Calculated properties

When Ti3Cu3O (space group Fd-3m) is calculated with DFT (r2SCAN), the maximum local magnetic moment is 0.26 μ_B, the μ_0M_s is 0.19 T, the abs(P(EF)) is 13 % and the energy advantage of parallel spin alignment over the best alternative arrangement is 14 meV per magnetic atom.

When In2Te (space group P4/nmm) is calculated with r2SCAN+rVV10, the E_form is -0.18 eV atom⁻¹. In experiments on In2Te (phase not stated), the formation enthalpy is -19 kcal/mol (298 K).

When TiNb4MoSn2 (space group No. 6) is calculated with isotropic Eliashberg theory in r2SCAN, the superconducting critical temperature Tc from the isotropic Eliashberg equations is 12.3 K.

When Ag2Al2Te3S (space group C2) is calculated with strained cells' levels (r2SCAN, without spin-orbit coupling), the electron deformation potential is 4.4 eV.

We ran DFT (r2SCAN) on Sc2TiCN2 (space group No. 139) and found that its calculated energy gap is 0.00 eV.

When LaNi2CuZn2 (space group No. 65) is calculated with DFT (PBEsol), the rigidity modulus is 44 GPa and the elastic modulus is 117 GPa.

When a (0001)-oriented surface of Co6Ni9Ga (space group No. 187) is calculated with DFT (r2SCAN), the surface formation energy is 2.05 J/m².

When Ba3LaZr2Ti2N8 (space group No. 6) is calculated with r2SCAN+rVV10, the rigidity modulus is 56 GPa and the elastic modulus is 146 GPa.

When AgInSe2 (space group Pmc21) is calculated with DD-RSH-CAM with spin-orbit coupling, the calculated excess of the smallest direct bandgap over the fundamental bandgap at the DD-RSH-CAM level is 0.00 eV.

When ScVCrSn (space group F-43m) is calculated with DFT (r2SCAN), the calculated smallest direct band-gap energy Eg,dir is 1.23 eV.

We ran r2SCAN+rVV10 on a (0 1 0)-oriented surface of HgBeTe2 (space group No. 33) and found that its surface formation energy is 0.34 J/m².

We ran DFT (r2SCAN) on BaLaY3Si3O13 (space group No. 4) and found that its cell volume per atom is 13.2 Å3/atom.

We ran r2SCAN+U on Cs3MoO4 (space group No. 11) and found that its rigidity modulus is 7 GPa and its elastic modulus is 19 GPa.

When Tl3Cu2V2O8 (space group P-1) is calculated with r2SCAN+U, the formation energy with respect to competing phases is 35 meV/atom.

We ran DFT (r2SCAN) on Li2Ni6RhH9 (space group Immm) and found that its ρ_calc is 6.74 g/cc, its cohesive energy (E_coh) is 3.33 eV atom⁻¹ and its DOS at the Fermi level is 0.341 per eV per atom.

We ran DFT (PBEsol) on TaC (space group P63/mmc) and found that its ρ_calc is 14.32 g/cc, its formation energy with respect to competing phases is 56 meV/atom and its DOS at the Fermi level is 0.20 per eV per atom. As measured, TaC (fcc, Fm-3m) has a density of 14.48 g/cm³.

We ran HSE06, of the electrons alone, at long wavelengths on molybdic oxide (MoO3) (space group No. 60) and found that its refraction index is 2.149 and its birefringence δ is 0.412. Experimentally, MoO3 (Pnma) has a refractive index of 2.3.

When NiGaAl2 (space group No. 62) is calculated with DFT (r2SCAN), the r²SCAN fraction of the positive part of CTE(300 K) compensated by modes with γi < 0 is 0.00 % and the orientationally averaged coefficient of linear thermal expansion αL at 300 K from fully quasiharmonic r²SCAN calculations is 13.2 ×10⁻⁶ K⁻¹.

We ran Boltzmann equation in PET-OMat, on a structure that the potential relaxed and DFT didn't on ZnCoGa4O8 (space group No. 216) (temperature: 300) and found that its average lattice thermal conductivity at 300 K from the Boltzmann transport equation with a machine-learned potential is 18.36 W/(m K), its lattice thermal conductivity along the most conductive direction at 300 K from the Boltzmann transport equation with a machine-learned potential is 18.36 W/(m K), its lowest principal lattice thermal conductivity (LTC) at 300 K from a phonon BTE calculation with a machine learning potential (MLP) is 18.36 W/(m K), its ratio of maximum to minimum directional lattice thermal conductivity at 300 K from the Boltzmann transport equation with a machine learning interatomic potential is 1.00, its direction-averaged LTC in the isotopically pure limit at 300 K (MLP-based phonon BTE) is 18.54 W/(m K) and its mean relative phonon linewidth at 300 K (BTE, machine-learning potential) is 1.70 %.

When Ge3AsTe3 (space group No. 160) is calculated with hybrid DFT (HSE06), the calculated energy gap is 0.39 eV.

We ran hybrid DFT (HSE06) on Cs3AuSi4 (space group No. 59) and found that its calculated smallest direct band-gap energy Eg,dir is 1.46 eV, its calculated Eg^SOC is 1.23 eV, its ρ_calc is 4.11 g/cc and its formation energy with respect to competing phases is -33 meV/atom.

When SnSb4As3 (space group No. 164) is calculated with DFT (r2SCAN), the rigidity modulus is 19 GPa and the elastic modulus is 48 GPa.

When MgW6O12 (space group No. 148) is calculated with DFT (r2SCAN), the cell volume per atom is 11.9 Å3/atom.

We ran HSE06+D3 on Ag2BeSiTe4 (space group No. 121) and found that its calculated energy gap is 0.88 eV.

When BiSbTe3 (space group No. 11) (temperature: 600, bands: hse06, carriers: holes, doping: 19) is calculated with strained cells' levels (r2SCAN, without spin-orbit coupling), the valence-band deformation potential is 5.0 eV.

We ran r2SCAN+U on Mn3NF3 (space group No. 221) and found that its cell volume per atom is 12.3 Å3/atom.

When Tl2V3O7 (space group Cm) is calculated with r2SCAN+U, the cell volume per atom is 18.9 Å3/atom.

When B1 magnesium selenide is calculated with r2SCAN+rVV10, the E_form is -1.47 eV atom⁻¹. Experiment gives it a formation enthalpy of -293 kJ/mol (powder, tabulated experimental enthalpy).

When LiTl2IrO6 (space group P21/c) is calculated with DFT (r2SCAN), the maximum local magnetic moment is 0.84 μ_B, the μ_0M_s is 0.20 T, the abs(P(EF)) is 80 % and the energy advantage of parallel spin alignment over the best alternative arrangement is 28 meV per magnetic atom.

When Li3Cu12Si4 (space group No. 220) is calculated with DFT (r2SCAN), the ρ_calc is 6.68 g/cc, the formation energy with respect to competing phases is 35 meV/atom, the cohesive energy (E_coh) is 3.83 eV atom⁻¹ and the DOS at the Fermi level is 0.23 per eV per atom.

We ran r2SCAN+U on Co3Cm5NbO13 (space group No. 4) and found that its maximum local magnetic moment is 6.38 μ_B, its μ_0M_s is 0.00 T and its energy advantage of parallel spin alignment over the best alternative arrangement is -29 meV per magnetic atom.

We ran r2SCAN+U on lead nickel tungstate (Pb2NiWO6) (space group No. 62) and found that its cell volume per atom is 12.9 Å3/atom.